DFT results

AgCuIn4 in I422, No. 97, neutral missing silver atom, 24-atom cell, from the pure elements; DFT (r2SCAN); E_form 0.28 eV
MgZnAl4O8 in F-43m, No. 216; MACE-MPA-0+D3(BJ) (machine-learned potential); ΔHf -3.03 eV atom⁻¹
Mo2S3Se in P3m1, No. 156, neutral missing sulfur atom (site 3 of 3), 24-atom cell; PBE+D3(BJ); average outward movement of the atoms coordinating the defect site -0.024 Å; maximum host-atom displacement 0.038 Å
SnS2 in Fd-3m, No. 227, (001) surface, 7.9 Å film; BLYP+D3(BJ); CBM depth below vacuum 4.77 eV; vs experimental value: SnS2 (2H polytype, hexagonal layered, P-3m1): electron affinity 4.16 eV (single crystal, (001) face, 300 K, IPES and XPS secondary electron cut-off)
layered LiTiO2, (11-20) surface, 4.3 Å film; DFT (PBEsol); γ_surf 1.72 J m-2
BiPd in P63/mmc, No. 194; DFT (PBEsol); DOS within ~0.4 eV of EF 0.490 states/eV per atom
ScHf5 in P-62m, (10-10) surface, 14.3 Å film; DFT (PBE) (remark: doubtful: it includes the strain energy of another functional's geometry); γ_surf 2.11 J m-2
InGaP2 in R-3m, No. 166, (11-20) surface, 7.5 Å film; DFT-LDA (remark: doubtful: it includes the strain energy of another functional's geometry); γ_surf 0.73 J m-2
Nb4As3P in Cm, No. 8; DFT (PBEsol); DOS within ~0.2 eV of EF 0.157 states/eV per atom
LaYTe6 in Amm2, No. 38, sheet, 1 layer; DFT-LDA; vacuum work function 5.12 eV
InGaAl2O6 in Cm, No. 8; DFT-LDA (remark: doubtful: it includes the strain energy of another functional's geometry); ΔHf -2.60 eV atom⁻¹
PbTiCl3I3 in P3, No. 143, sheet, 1 layer; DFT-LDA; IP 6.44 eV
B3AlP4 in P-4m2, No. 115, substitutional selenium on the phosphorus site (next to 4 B), 6.25% Se; mBJ; calculated largest Eg near the Fermi energy 0.865 eV; calculated HOMO-LUMO energy gap ΔEHL 0.000 eV
K2ClBr in R-3m, No. 166, (11-20) surface, 4.6 Å film; DFT (PBE); γ_surf 0.20 J m-2
La3Al3N2O6 in Cm, No. 8; DFT (PBEsol); calculated largest Eg near the Fermi energy 2.422 eV; calculated HOMO-LUMO energy gap ΔEHL 2.422 eV
Sn2Si3Ge5 in Cm, neutral Si vacancy (site 1 of 2), 30-atom cell, from the pure elements; SevenNet-0 (machine-learned potential); E_form 1.06 eV